formula, space group, theory, result, observed
LuPt2Si2, I4/mmm, r2SCAN, volume per atom 16.7 Å^3/atom, volume = 16.67 Å³/atom (diffraction)
YBiSe3, Pnma, LDA, formation energy -1.14 eV/atom, -